Simulation summary

cubic LiFeSi2 (space group Fm-3m), double counting: fixed, bands: r2scan, kelvin: 600, wavelength: 5000 by r2SCAN+DMFT at 600 K with a fixed double counting → energy gap of the paramagnetic phase in the DMFT optical-response calculation 0.0 eV, reflectance at a wavelength of 5000 nm from dynamical mean-field theory 95 %, α_DMFT(λ = 5000 nm) 47.2 per μm, DMFT optical spectral weight below 0.5 eV relative to band theory 89 %, solar absorptance αs of a planar surface (DMFT) 52 %, DMFT luminous transmittance of a 10 nm thick metallic film 42 %
Re2IrB6 (space group Cmcm), double counting: fixed, kelvin: 600, wavelength: 633 by r2SCAN+DMFT at 600 K with a fixed double counting → energy gap of the paramagnetic phase in the DMFT optical-response calculation 0.0 eV, reflectance at a wavelength of 633 nm from dynamical mean-field theory 45 %, α_DMFT(λ = 633 nm) 46.1 per μm, DMFT optical spectral weight below 0.5 eV relative to band theory 96 %, fraction of incident solar energy absorbed by the flat metal surface in DMFT 51 %, DMFT luminous transmittance of a 10 nm thick metallic film 25 %
tetragonal Li2Mn2GeAs (space group P4mm), j: 0.82, double counting: fixed, bands: r2scan, kelvin: 600, wavelength: 5000 by r2SCAN+DMFT at 600 K with J = 0.82 eV, no U on the anions and a fixed double counting → energy gap of the paramagnetic phase in the DMFT optical-response calculation 0.0 eV, reflectance at a wavelength of 5000 nm from dynamical mean-field theory 71 %, α_DMFT(λ = 5000 nm) 15.8 per μm, DMFT optical spectral weight below 0.5 eV relative to band theory 67 %, fraction of incident solar energy absorbed by the flat metal surface in DMFT 53 %, DMFT luminous transmittance of a 10 nm thick metallic film 35 %
tetragonal Cs5Co9ZnAs10 (space group I-4), double counting: fixed, bands: r2scan, kelvin: 600, wavelength: 5000 by r2SCAN+DMFT at 600 K with no U on the anions and a fixed double counting → energy gap of the paramagnetic phase in the DMFT optical-response calculation 0.0 eV, reflectance at a wavelength of 5000 nm from dynamical mean-field theory 73 %, α_DMFT(λ = 5000 nm) 23.6 per μm, DMFT optical spectral weight below 0.5 eV relative to band theory 99 %, solar absorptance αs of a planar surface (DMFT) 59 %, DMFT luminous transmittance of a 10 nm thick metallic film 55 %
BaVO3 (space group P63/mmc), double counting: following, bands: r2scan, kelvin: 600, wavelength: 5000 by r2SCAN+DMFT at 600 K with no U on the anions → energy gap of the paramagnetic phase in the DMFT optical-response calculation 0.0 eV, reflectance at a wavelength of 5000 nm from dynamical mean-field theory 83 %, α_DMFT(λ = 5000 nm) 20.7 per μm, DMFT optical spectral weight below 0.5 eV relative to band theory 78 %, solar absorptance αs of a planar surface (DMFT) 77 %, DMFT luminous transmittance of a 10 nm thick metallic film 90 %
tetragonal SrLa3Mn4Sn4 (space group P4mm), double counting: fixed, bands: r2scan, kelvin: 600, wavelength: 5000 by r2SCAN+DMFT at 600 K with a fixed double counting → energy gap of the paramagnetic phase in the DMFT optical-response calculation 0.0 eV, reflectance at a wavelength of 5000 nm from dynamical mean-field theory 73 %, α_DMFT(λ = 5000 nm) 16.0 per μm, DMFT optical spectral weight below 0.5 eV relative to band theory 53 %, solar absorptance αs of a planar surface (DMFT) 53 %, DMFT luminous transmittance of a 10 nm thick metallic film 32 %
LiNi8O9 (space group R-3), double counting: following, bands: r2scan, kelvin: 600, wavelength: 5000 by r2SCAN+DMFT at 600 K with no U on the anions → energy gap of the paramagnetic phase in the DMFT optical-response calculation 0.0 eV, reflectance at a wavelength of 5000 nm from dynamical mean-field theory 74 %, α_DMFT(λ = 5000 nm) 15.0 per μm, DMFT optical spectral weight below 0.5 eV relative to band theory 10 %, solar absorptance αs of a planar surface (DMFT) 81 %, DMFT luminous transmittance of a 10 nm thick metallic film 85 %
layered perovskite Sr2RuO4, double counting: following, bands: r2scan, kelvin: 600, wavelength: 633 by r2SCAN+DMFT at 600 K with no U on the anions → energy gap of the paramagnetic phase in the DMFT optical-response calculation 0.0 eV, reflectance at a wavelength of 633 nm from dynamical mean-field theory 13 %, α_DMFT(λ = 633 nm) 7.5 per μm, DMFT optical spectral weight below 0.5 eV relative to band theory 77 %, fraction of incident solar energy absorbed by the flat metal surface in DMFT 69 %, DMFT luminous transmittance of a 10 nm thick film 80 %
monoclinic Ni2ScIn2SnO8 (space group C2/m), double counting: following, bands: r2scan, kelvin: 600, wavelength: 5000 by r2SCAN+DMFT at 600 K with no U on the anions → energy gap of the paramagnetic phase in the DMFT optical-response calculation 0.0 eV, reflectance at a wavelength of 5000 nm from dynamical mean-field theory 91 %, α_DMFT(λ = 5000 nm) 23.6 per μm, DMFT optical spectral weight below 0.5 eV relative to band theory 79 %, solar absorptance αs of a planar surface (DMFT) 79 %, DMFT luminous transmittance of a 10 nm thick metallic film 91 %
Ta4Co4AlGe3 (space group P-43m), double counting: fixed, bands: r2scan, kelvin: 600, wavelength: 5000 by r2SCAN+DMFT at 600 K with a fixed double counting → energy gap of the paramagnetic phase in the DMFT optical-response calculation 0.0 eV, reflectance at a wavelength of 5000 nm from dynamical mean-field theory 84 %, α_DMFT(λ = 5000 nm) 20.5 per μm, DMFT optical spectral weight below 0.5 eV relative to band theory 94 %, solar absorptance αs of a planar surface (DMFT) 54 %, DMFT luminous transmittance of a 10 nm thick metallic film 19 %
cubic HfMn (space group Pm-3m), double counting: fixed, bands: r2scan, kelvin: 600, wavelength: 5000 by r2SCAN+DMFT at 600 K with a fixed double counting → energy gap of the paramagnetic phase in the DMFT optical-response calculation 0.0 eV, reflectance at a wavelength of 5000 nm from dynamical mean-field theory 94 %, solar absorptance αs of a planar surface (DMFT) 44 %
rhombohedral Ni3TeO6 (space group R3), double counting: following, bands: r2scan, kelvin: 600, wavelength: 633 by r2SCAN+DMFT at 600 K with no U on the anions → energy gap of the paramagnetic phase in the DMFT optical-response calculation 1.7 eV, reflectance at a wavelength of 633 nm from dynamical mean-field theory 13 %, α_DMFT(λ = 633 nm) 0.2 per μm, photon energy at which an insulator's DMFT absorption coefficient reaches 5 μm⁻¹ 3.0 eV, α_sol (200 nm insulator film, DMFT) 11 % [experiment: Ni3TeO6 (R3): band gap 2.6 eV (single crystal, optical transmittance)]
hexagonal Re6OsIr (space group P-6m2), double counting: fixed, kelvin: 600, wavelength: 633 by r2SCAN+DMFT at 600 K with a fixed double counting → energy gap of the paramagnetic phase in the DMFT optical-response calculation 0.0 eV, reflectance at a wavelength of 633 nm from dynamical mean-field theory 53 %, α_DMFT(λ = 633 nm) 59.0 per μm, DMFT optical spectral weight below 0.5 eV relative to band theory 96 %, fraction of incident solar energy absorbed by the flat metal surface in DMFT 37 %, DMFT luminous transmittance of a 10 nm thick metallic film 18 %
monoclinic Mn5FeAs4 (space group C2/m), double counting: fixed, bands: r2scan, kelvin: 600, wavelength: 5000 by r2SCAN+DMFT at 600 K with no U on the anions and a fixed double counting → energy gap of the paramagnetic phase in the DMFT optical-response calculation 0.0 eV, reflectance at a wavelength of 5000 nm from dynamical mean-field theory 78 %, α_DMFT(λ = 5000 nm) 20.1 per μm, DMFT optical spectral weight below 0.5 eV relative to band theory 84 %, solar absorptance αs of a planar surface (DMFT) 45 %, DMFT luminous transmittance of a 10 nm thick metallic film 26 %
hexagonal Mn3Fe2Ge3 (space group P63/mcm), double counting: fixed, kelvin: 600, wavelength: 532 by r2SCAN+DMFT at 600 K with a fixed double counting → energy gap of the paramagnetic phase in the DMFT optical-response calculation 0.0 eV, reflectance at a wavelength of 532 nm from dynamical mean-field theory 45 %, α_DMFT(λ = 532 nm) 57.2 per μm, DMFT optical spectral weight below 0.5 eV relative to band theory 95 %, fraction of incident solar energy absorbed by the flat metal surface in DMFT 48 %, DMFT luminous transmittance of a 10 nm thick metallic film 28 %
Na3Ti4O8 (space group R-3m), double counting: following, bands: r2scan, kelvin: 600, wavelength: 633 by r2SCAN+DMFT at 600 K with no U on the anions → energy gap of the paramagnetic phase in the DMFT optical-response calculation 0.0 eV, reflectance at a wavelength of 633 nm from dynamical mean-field theory 5 %, α_DMFT(λ = 633 nm) 3.8 per μm, DMFT optical spectral weight below 0.5 eV relative to band theory 65 %, fraction of incident solar energy absorbed by the flat metal surface in DMFT 77 %, DMFT luminous transmittance of a 10 nm thick film 95 %